First-principles data

Measurements on HfC (Fm-3m) find a density of 12.6 g/cm³ (theoretical density). Calculations on HfC in P63/mmc with DFT-PBEsol yield a ρ_calc of 10.83 g cm⁻³, a mean nearest-neighbour (NN) spacing of 2.209 Å, a cell length a of 3.826 Å, a unit cell dimension c of 4.607 Å and a mean Hf-site bond distance (CN = 4) of 2.233 Å. Calculations on Ag₄Bi in #68 with DFT-PBE yield a ρ_calc of 9.657 g cm⁻³, a mean nearest-neighbour (NN) spacing of 2.878 Å, a cell length a of 5.709 Å, a unit-cell parameter b of 15.39 Å, a unit cell dimension c of 5.013 Å and a mean Bi-site bond distance (CN = 4) of 2.987 Å. With DFT-PBE, we obtain for MnRu₂Co in #44 a ρ_calc of 10.21 g cm⁻³, a mean nearest-neighbour (NN) spacing of 2.475 Å, a cell length a of 2.924 Å, a unit-cell parameter b of 4.196 Å, a unit cell dimension c of 8.377 Å and a mean Ru-site bond distance (CN = 8) of 2.595 Å. Calculations on ScAuH2F2 in R3m with PBE+D3(BJ) yield a ρ_calc of 5.765 g cm⁻³, a mean nearest-neighbour (NN) spacing of 1.929 Å, a cell length a of 3.303 Å, a unit cell dimension c of 25.78 Å and a mean Sc-site bond distance (CN = 7) of 2.017 Å. Calculations on InGa₅N₆ in #146 with DFT-PBEsol yield a ρ_calc of 6.322 g cm⁻³, a mean nearest-neighbour (NN) spacing of 1.961 Å, a cell length a of 5.615 Å, a unit cell dimension c of 15.80 Å and a mean N-site bond distance (CN = 4) of 1.984 Å. Experimentally, MoO2 (P42/mnm) has a = 4.847, c = 2.814 Å (diffraction). Experimentally, MoO2 (P21/c) has a density of 6.47 g/cm³ (given as specific gravity). With DFT-r2SCAN, we obtain for rutile MoO2 in P42/mnm a ρ_calc of 6.182 g cm⁻³, a mean nearest-neighbour (NN) spacing of 2.000 Å, a cell length a of 4.638 Å, a unit cell dimension c of 3.195 Å and a mean Mo-site bond distance (CN = 6) of 2.031 Å. With DFT-PBE, we obtain for Li₂PtCd in #216 a ρ_calc of 8.217 g cm⁻³, a mean nearest-neighbour (NN) spacing of 2.763 Å, a cell length a of 6.381 Å and a mean Cd-site bond distance (CN = 8) of 2.763 Å. Calculations on Hf₂NbO₆ in #164 with DFT-PBE yield a ρ_calc of 9.379 g cm⁻³, a mean nearest-neighbour (NN) spacing of 2.181 Å, a cell length a of 3.562 Å, a unit cell dimension c of 8.796 Å and a mean Nb-site bond distance (CN = 8) of 2.177 Å.